First-principles data

At the GGA-PBE level, ordered Na0.75Li0.25H (Pm-3m, No. 221) shows a volumetric mass density of 1.301 g/cm3, a mean NN distance of 2.336 Å, a lattice parameter along the a axis of 4.673 Å, a mean separation ⟨d⟩ between sodium and its 6 closest neighbors of 2.336 Å and a mean separation ⟨d⟩ between lithium and its 6 closest neighbors of 2.336 Å. At the GGA-PBE level, ordered Hg0.5Zn0.5S0.5Se0.5 (R3m, No. 160) shows a lattice parameter along the a axis of 4.143 Å and a length of lattice vector c of 20.30 Å. According to r²SCAN, the β-HgS(1 1 0) surface (F-43m, No. 216) (d_slab = 22.9 Å) has a surface energy per unit area of 0.23 J/m². According to PBE+D3(BJ), a nanosheet of BiInSb2Te6 (Cm, No. 8) (1 monolayer) has a ΔEf of -0.09 eV/atom. At the PET-OMat-S (machine-learned potential) level, the CsAgCl2(0 0 1) surface (Cmcm, No. 63) (d_slab = 11.6 Å) shows a surface energy per unit area of 0.10 J/m². Measurements on Fe (Fm-3m) find a = 3.59 Å (fcc, metastable fcc phase). Measurements on Fe (cubic) find a density of 7.87 g/cm³. According to GGA-PBEsol, Fe (Fm-3m, No. 225) (remark: doubtful) has a lattice parameter along the a axis of 3.403 Å, a volumetric mass density of 9.409 g/cm3, a mean NN distance of 2.407 Å and a separation of the closest pair of atoms of 2.407 Å. At the SCAN level, the NaLaO2(11-20) surface (R-3m, No. 166) (d_slab = 7.2 Å) shows a calculated electronic band gap of 2.89 eV. At the r²SCAN level, Ge2BiSb3Te4Se4 (Cm, No. 8) (remark: doubtful: it includes the strain energy of another functional's geometry) shows a ΔEf of -0.08 eV/atom. At the RPBE level, SrCdSnH2 (P3m1) shows a volume per atom of 20.8 Å³/atom. At the GGA-PBE level, Ru3AlSi2 (P-3m1, No. 164) (remark: doubtful) shows an electronic density of states near the Fermi level (within about 0.4 eV) of 0.277 states/eV per atom. According to GGA-PBE, the (11-20) surface of silver subfluoride (Ag2F) (P-3m1) (4.4 Å film) has an electronic density of states near the Fermi level (within about 0.2 eV) of 0.230 states/eV per atom. According to PET-OMat-S (machine-learned potential), the C40 NbSi2(0001) surface (d_slab = 11.0 Å) has a surface energy per unit area of 1.87 J/m². Measurements on CsO4Cl (F-43m) find a volume of 21.01 Å³/atom (diffraction). At the PBE+D3(BJ) level, cubic CsO4Cl (F-43m, No. 216) shows a volume per atom of 20.4 Å³/atom. According to GGA-PBE, a nitrogen atom occupying a selenium lattice site in NiAsSe (P213, No. 198) (1 out of 8) has an electronic density of states near the Fermi level (within about 0.4 eV) of 0.499 states/eV per atom. At the r²SCAN level, the orthorhombic perovskite NaSbO3(1 0 0) surface (d_slab = 8.2 Å) shows an EA of 4.95 eV. According to GGA-PBEsol, Ga3As2Sb (Imm2, No. 44) has a volume per atom of 24.8 Å³/atom. At the GGA-PBEsol level, the BaGa4Sn(11-20) surface (P3m1, No. 156) (d_slab = 9.5 Å) shows a work function Φ of 3.35 eV. At the GGA-PBE level, BSb (F-43m) shows a max. Γ phonon freq. (computed cell) of 613.2 cm⁻¹. According to LAK, the ordered In0.8Ga0.2As0.4Sb0.6(11-20) surface (R3m, No. 160) (d_slab = 9.0 Å) has a calculated lowest direct band-gap energy E_dir of 0.984 eV. At the GFN1-xTB (tight binding) level, AlB3P4 (P-43m, No. 215) shows a volume per atom of 14.3 Å³/atom. According to PBE+D3(BJ), a sheet of InGaSe2 (Cm) (1 layer) has an electron effective mass m* of 0.17 mₑ. At the MS2 level, a nanosheet of VCrBr6 shows a largest atomic spin magnetic moment of 2.735 μB. At the GGA-PBEsol level, the In3PSb2(0 1 0) surface (Imm2, No. 44) (d_slab = 20.1 Å) shows an E_vac − E_VBM of 4.56 eV. At the LDA level, ordered Y2Se0.5S0.5Te2 (Imm2, No. 44) shows a calculated electronic band gap of 0.46 eV. At the GGA-PBE level, the Ni2PI(1 0 0) surface (Pmn21, No. 31) (d_slab = 3.5 Å) shows a work function Φ of 4.98 eV. At the GGA-PBE level, IrPdSi2 (Pmn21, No. 31) (remark: doubtful: it includes the strain energy of another functional's geometry) shows a ΔEf of -0.62 eV/atom. At the PET-MAD-S 1.6 (machine-learned potential) level, a nanosheet of HfSn3Te2S6 shows a mixing enthalpy ΔH_mix with respect to HfSn3S8 and HfSn3Te8 in the same 2D structure of 6.213 meV atom⁻¹. According to WC, TiTa3Mo4 (Cmm2, No. 35) (remark: doubtful: it includes the strain energy of another functional's geometry) has a ΔEf of -0.07 eV/atom. According to LDA, the ordered Ga0.5Al0.5N(1 0 0) surface (Pmn21, No. 31) (d_slab = 6.3 Å) has an E_vac − E_VBM of 6.14 eV. At the GGA-PBE level, ordered In0.5AlGa0.5O3 (R3, No. 146) shows an energy relative to the composition-weighted average of InGa3O6 and InAl3O6 in their R3 forms of 0.762 meV atom⁻¹. According to GGA-PBEsol, B2SbAs (P-4m2, No. 115) (remark: doubtful: it includes the strain energy of another functional's geometry) has an energy relative to the composition-weighted average of BAs and BSb in their F-43m forms of 61.49 meV atom⁻¹. Measurements on Mg0.5Zn0.5O (alloy, P63mc) find a band gap of 4.5 eV (film). According to PBE0@PBE, the ordered Mg0.5Zn0.5O(11-20) surface (R-3m, No. 166) (d_slab = 7.6 Å) has a calculated lowest direct band-gap energy E_dir of 3.245 eV.